cubic BAs (F-43m, cubic); DFT (r2SCAN); volume 14 Å³ per atom [experimental value: volume 13.63 Å³/atom (diffraction)]
ScCu2 (I4/mmm, tetragonal); PBE+D3; volume 14 Å³ per atom